DFT results

Calculations on monoclinic Na₂OsRuF₁₂ (sodium osmium ruthenium fluoride) (space group C2, #5) with GGA-PBEsol (remark: doubtful: the run may have ended in a false, metastable or unconverged electronic or spin state) yield a largest on-site spin moment of 0.000 Bohr magnetons.
Calculations on orthorhombic In₃GaAs₄ (indium gallium arsenide) (space group Amm2, #38) (+1.5% isotropic strain within the (001) plane) with GGA-PBEsol yield a lattice parameter a of 4.299 Å, a b of 10.61 Å, a c-axis lattice parameter of 10.07 Å, a D_calc of 5.160 g/cm³, a mean distance to the closest neighbouring atom of 2.567 Å and a d_min(As–first shell) of 2.513 Å.
Calculations on La3Au3Bi2AsH3 (space group R3) with HSE yield a calculated band gap of 0.81 eV.
Calculations on trigonal V₃WTi₂C₆ (vanadium tungsten titanium carbide) (space group P3̄m1, #164) (lattice parameters set to Ta₃WTi₂C₆ values) with HSE yield a DOS near E_F (about ±0.4 eV) of 0.381 states/eV per atom.
With r²SCAN+rVV10, we obtain for Ba4Pt (space group Pm-3m) a DOS near E_F (about ±0.2 eV) of 0.747 states/eV per atom.
With GGA-PBEsol, we obtain for CoNi7 (space group P-6m2) a bulk modulus of 231 GPa.
Calculations on hexagonal CdSe (cadmium selenide) (space group P6₃/mmc, #194) (initialized in the NiAs-type phase) with rev-vdW-DF2 yield a mean atomic volume of 23.5 Å^3/atom. In experiments on CdSe (P63mc), the volume is 28.05 Å³/atom (diffraction).
With r²SCAN, we obtain for orthorhombic Y-Zn-Ga compound YZnGa (space group Imm2, #44) (uniaxially strained by -3% along [001], zero transverse strain) a DOS near E_F (about ±0.2 eV) of 0.566 states/eV per atom.
Calculations on hexagonal LaF₃ (lanthanum fluoride) (space group P6₃/mmc, #194) (uniaxial [0001] strain of -2%) with GW (G₀W₀@PBEsol) yield a calculated band gap of 10.69 eV. In the lab, unstrained LaF3 (P-3c1) shows a band gap of 9.7 eV.
Calculations on triclinic C₁₄H₁₄N₄O₆ (space group P1̄, #2) (under 1.5 GPa) with PET-OMat-S+D3(BJ) (machine-learned potential) yield a mean atomic volume of 8.3 Å^3/atom. When C14H14N4O6 (P-1) at ambient pressure is measured, the volume is 9.12 Å³/atom (100 K, diffraction).
Calculations on triclinic C₃H₇PO₂ (space group P1̄, #2) with rVV10 yield a formation enthalpy of -0.40 eV atom⁻¹.
Calculations on α-O (space group C2/m) (at 4.5 GPa) with HSE06+D3 yield a mean atomic volume of 13.3 Å^3/atom.
With PBEsol+DMFT, we obtain for TiPtAu (space group I4mm) a highest long-lived on-site d-electron moment in the paramagnetic (PM) phase of 0.101 Bohr magnetons, a highest instantaneous on-site magnetic moment of the d electrons of 1.570 Bohr magnetons and a quasi-particle mass in units of the bare band mass of 1.117.
Calculations on monoclinic Gd₂Mn₂O₇ (gadolinium manganese oxide) (space group C2/m, #12) (uniaxial [100] strain of -1.2%) with HSE yield a magnetic moment per atom of 1.82 μ_B/atom.
Calculations on tetragonal BiAsO₄ (space group I4₁/amd, #141) with MACE-MPA-0 (machine-learned potential) yield a lowest zone-centre optic mode frequency (negative when imaginary) of 68.66 cm^-1.
Calculations on tetragonal Ta-V-Cr compound Ta₅VCr₂ (space group I4/mmm, #139) (+3% isotropic strain within the (110) plane) with GGA-PBEsol yield a DOS near E_F (about ±0.2 eV) of 1.213 states/eV per atom, a ΔE vs. the undeformed cell of 20.43 meV/atom and a mean biaxial stress (tension positive) of 7.517 GPa.